First-principles data

BaSrTi2O6 in Amm2 (at 2 GPa) was studied in PET-OMAD-S (machine-learned potential), where its atomic volume equals 12.1 Å3/atom. Co3Cu in I4/mmm, no. 139 ((110) biaxial strain, ε = +0.8%) was studied in PET-OMat-S (machine-learned potential), where its atomic volume equals 11.2 Å3/atom. Within PET-OMat-S (machine-learned potential), Mg3ZnTe4 in Pm-3m is found to have an atomic volume of 26.1 Å3/atom. Within rev-vdW-DF2, F6PdRb2 in Fm-3m, no. 225 ((001) biaxial strain, ε = -1%) is found to have an atomic volume of 17.4 Å3/atom. As measured, unstrained F6PdRb2 (Fm-3m) has a volume of 17.48 Å³/atom (diffraction). Within PBE, PbTiO3 in Amm2 (+2% biaxial strain in the (001) plane) is found to have an atomic volume of 13.4 Å3/atom. Experimentally, unstrained PbTiO3 (P4mm) has a volume of 12.68 Å³/atom (298 K, diffraction). ordered InGa0.5Al0.5O3 in R3, no. 146 was studied in PBE, where its atomic volume equals 11.0 Å3/atom. L12-ordered Au3Cu ((001) biaxial strain, ε = +1.5%) was studied in EAM (force field), where its atomic volume equals 15.8 Å3/atom. When unstrained Au3Cu (Pm-3m) is measured, the volume is 15.76 Å³/atom (diffraction). Within PBEsol, Ru3Co in P-6m2 (+2% biaxial strain in the (0001) plane) is found to have an atomic volume of 13.0 Å3/atom. Within r2SCAN, PbBr2 (lead(II) bromide) in P42/mnm, no. 136 is found to have an atomic volume of 38.6 Å3/atom. Measurements on PbBr2 (Pnma) find a volume of 30.34 Å³/atom (diffraction). Within GFN1-xTB (tight binding), Co3NiSi8 in Cmmm, no. 65 ((001) biaxial strain, ε = +0.5%) is found to have an atomic volume of 13.9 Å3/atom. A15 vanadium-gallium in Pm-3n, no. 223 (+0.75% strain applied along the [001] axis) was studied in PET-OMat-S (machine-learned potential), where its atomic volume equals 13.7 Å3/atom. Within PBEsol, ordered Ge0.5Si0.5O2 in Cmmm, no. 65 (-1% strain applied along the [100] axis) is found to have an atomic volume of 8.6 Å3/atom.